Calculated properties

With PBE, we obtain for trigonal Ba1 Cd2 P2 in P-3m1 ((0001) biaxial strain, ε = -2.4%) (remark: doubtful) a mean electronic relative permittivity of 12.01 and a long-wavelength refractive index (mean over directions) of 3.465. Calculations on rhombohedral ordered Cd0.25Zn0.75S0.5Se0.5 in R3m ((11-20) biaxial strain, ε = +1.2%) with PBEsol (remark: doubtful) yield a mean electronic relative permittivity of 6.916 and a long-wavelength refractive index (mean over directions) of 2.630. With PBEsol, we obtain for Al8As7Sb in Pm (+1% biaxial strain in the (001) plane) (remark: doubtful) a mean electronic relative permittivity of 10.01 and a long-wavelength refractive index (mean over directions) of 3.164. With r2SCAN, we obtain for zinc-blende GaN in F-43m a mean electronic relative permittivity of 5.503. Measurements on it find an electronic permittivity of 5.35 (zinc blende, single crystal, 300 K). Calculations on Al4PAs3 in P-43m (+1% uniaxial strain along [001]) with PBEsol (remark: doubtful) yield a mean electronic relative permittivity of 9.247 and a long-wavelength refractive index (mean over directions) of 3.041. With PBEsol, we obtain for trigonal Al1 Ga1 In1 N3 in P3m1 (remark: doubtful) a mean electronic relative permittivity of 6.421. With PBE, we obtain for monoclinic ordered Ga0.75Al0.25P0.5As0.5 in Cm (-0.75% uniaxial deformation along [001]) (remark: doubtful) a mean electronic relative permittivity of 11.27 and a long-wavelength refractive index (mean over directions) of 3.357. Calculations on defect chalcopyrite ZnIn2Se4 (+2.25% biaxial strain parallel to (001), zero out-of-plane strain) with PBEsol (remark: doubtful) yield a mean electronic relative permittivity of 7.991 and a long-wavelength refractive index (mean over directions) of 2.827. Experiment gives ZnIn2Se4 (I-4) an electronic permittivity of 6.84 (film, nanostructure, transmittance and reflectance).